DFT results

Compound  Space group  Functional  Elastic constant C44 [GPa]  Poisson's ratio (Hill average)  Longitudinal speed of sound in a polycrystal [km/s]  Transverse speed of sound in a polycrystal [km/s]  Elastic Debye temperature [K]  experimental value
mercury(II) selenide  No. 160  GGA-PBEsol  11.89  0.374  2.958  1.327  145.0  HgSe (F-43m): Poisson's ratio = 0.361 (isotropic average of measured elastic constants); HgSe (zinc blende, F-43m): Debye temperature = 152 K (from elastic constants)
Ta2FeSi2  P4/mbm  GGA-PBEsol  136.7  0.263  5.981  3.392  465.4  -